DFT results

LDA run on ordered Sn0.5Si0.5O2 (Cmmm, #65) (remark: without LO-TO splitting) finished: top zone-centre optical mode = 844 cm-1
GFN1-xTB (tight binding) run on beta-gallium mononitride, +2.4% uniaxial strain along [001] (remark: without LO-TO splitting) finished: top zone-centre optical mode = 405 cm-1 [experiment: unstrained GaN (F-43m): highest zone-centre phonon 552 cm⁻¹]
PET-MAD-S 1.6 (machine-learned potential) run on GeGa2Te4 (R-3m) (remark: without LO-TO splitting) finished: top zone-centre optical mode = 161 cm-1
rVV10 run on CrBN2 (P-6m2, #187) (remark: without LO-TO splitting) finished: top zone-centre optical mode = 1040 cm-1